Calculated properties

- LaAlY2Ag4 (P4/mmm), 1 + 1 superlattice: PET-OMat-S (machine-learned potential) shear modulus (Hill average) 10.88 GPa, Young's modulus (Hill average) 30.75 GPa, Poisson's ratio (Hill average) 0.413, longitudinal speed of sound in a polycrystal 3.249 km/s, transverse speed of sound in a polycrystal 1.250 km/s, elastic Debye temperature 148.2 K
- 2H-Ag: PET-MAD-S 1.6 (machine-learned potential) volume 17.5 Å³/atom; vs measured: volume = 17.81 Å³/atom (diffraction)
- gallium vanadium oxide (GaVO4) (I-4, no. 82): DFT (r2SCAN) volume 19.5 Å³/atom
- Nb6GeSb (Pm-3, no. 200), 1:1 superlattice: DFT-PBEsol transverse speed of sound in a polycrystal 2.797 km/s, elastic Debye temperature 361.0 K
- intermetallic Ca4Pt4AlCd (Pmmn, no. 59), 2:2 superlattice: r2SCAN-L density of states within about 0.4 eV of the Fermi level 0.419 states/eV per atom
- intermetallic Ga2SnBi2 (I4/mmm, no. 139): hybrid DFT (HSE06) density of states within about 0.4 eV of the Fermi level 0.402 states/eV per atom
- CuAu-ordered CuInS2 (P-4m2): PET-MAD-S 1.6 (machine-learned potential) volume 21.2 Å³/atom; vs measured: CuInS2 (I-42d): volume = 21.20 Å³/atom (diffraction)
- BaSrMg6Ag4 (Pmma), 2 + 2 superlattice: DFT (r2SCAN) density 4.487 g/cm³, mean distance to the nearest neighbour 2.989 Å, lattice constant a 10.55 Å, lattice constant b 4.601 Å, lattice constant c 12.23 Å, mean distance from Sr to its 18 nearest neighbours 3.689 Å
- Lu6Al2CO (P4/mmm, no. 123), 1:1 superlattice: DFT-PBEsol density of states within about 0.4 eV of the Fermi level 0.441 states/eV per atom, shear modulus (Hill average) 71.99 GPa, Young's modulus (Hill average) 172.9 GPa, Poisson's ratio (Hill average) 0.201, longitudinal speed of sound in a polycrystal 4.489 km/s, transverse speed of sound in a polycrystal 2.746 km/s
- hcp Al: EAM (force field) elastic constant C44 16.09 GPa, Poisson's ratio (Hill average) 0.363, longitudinal speed of sound in a polycrystal 6.575 km/s, transverse speed of sound in a polycrystal 3.046 km/s, elastic Debye temperature 397.4 K; vs measured: Al (Fm-3m): Poisson's ratio = 0.33 (cast), longitudinal speed of sound = 6.32 km/s (at 5 MHz), transverse speed of sound = 3.04 km/s (approximate), Debye temperature = 385 K (calorimetric)
- CuNiO2 (P-4m2), 2 + 2 superlattice: r2SCAN+rVV10 density of states within about 0.4 eV of the Fermi level 0.541 states/eV per atom
- intermetallic Ta2Nb2FePt (Cmme, no. 67), 1:1 superlattice: DFT (r2SCAN) density of states within about 0.4 eV of the Fermi level 0.903 states/eV per atom
- Pb3NBi (P63/mmc, no. 194): DFT-PBEsol density of states within about 0.4 eV of the Fermi level 0.320 states/eV per atom
- lithium tantalum niobium oxide (Li2TaNbO4) (P-6m2, no. 187), 3:3 superlattice: hybrid DFT (HSE06) volume 9.4 Å³/atom
- intermetallic LaCuHg2 (Cmcm, no. 63): hybrid DFT (HSE06) volume 23.9 Å³/atom
- Cu2GeS3 (Imm2): vdW-DF density of states within about 0.4 eV of the Fermi level 0.126 states/eV per atom
- silver aluminum gallium oxide (Ag2AlGaO4) (R-3m, no. 166), 1:1 superlattice: vdW-DF2 mean electron effective mass 0.41 m_e
- SrCaAu2Bi2 (P3m1), 1 + 1 superlattice: SevenNet-0 (machine-learned potential) bulk modulus 39 GPa
- RbKO2 (Aem2), 1 + 1 superlattice: DFT-PBEsol shear modulus (Hill average) 14.56 GPa, Young's modulus (Hill average) 38.22 GPa, highest zone-centre vibration of the computed cell 848.4 cm⁻¹, median energy of the optical transitions 9.361 eV, Poisson's ratio (Hill average) 0.313, longitudinal speed of sound in a polycrystal 4.063 km/s
- francium cesium platinum hydride (FrCsPtH2) (P4/mmm, no. 123), 2:2 superlattice: DFT (r2SCAN) mean electron effective mass 0.47 m_e
- strontium yttrium lutetium hydride (SrYLuH8) (Pmmm, no. 47), 1:1 superlattice: PET-OMAD-S (machine-learned potential) elastic Debye temperature 377.9 K
- La2Pt2CuAuZn4 (P21/m, no. 11), 2:2 superlattice: PET-OMAD-S (machine-learned potential) (remark: doubtful: it relaxed to a cell whose proportions differ from the given one's by over 8%) bulk modulus 91 GPa
- Rb2K2ZnCdPbSn (Cm, no. 8), 2:2 superlattice: PET-MAD-S 1.6 (machine-learned potential) formation energy -0.25 eV/atom
- ordered GaTe0.5Se0.5, freestanding sheet: rev-vdW-DF2 formation energy -0.37 eV/atom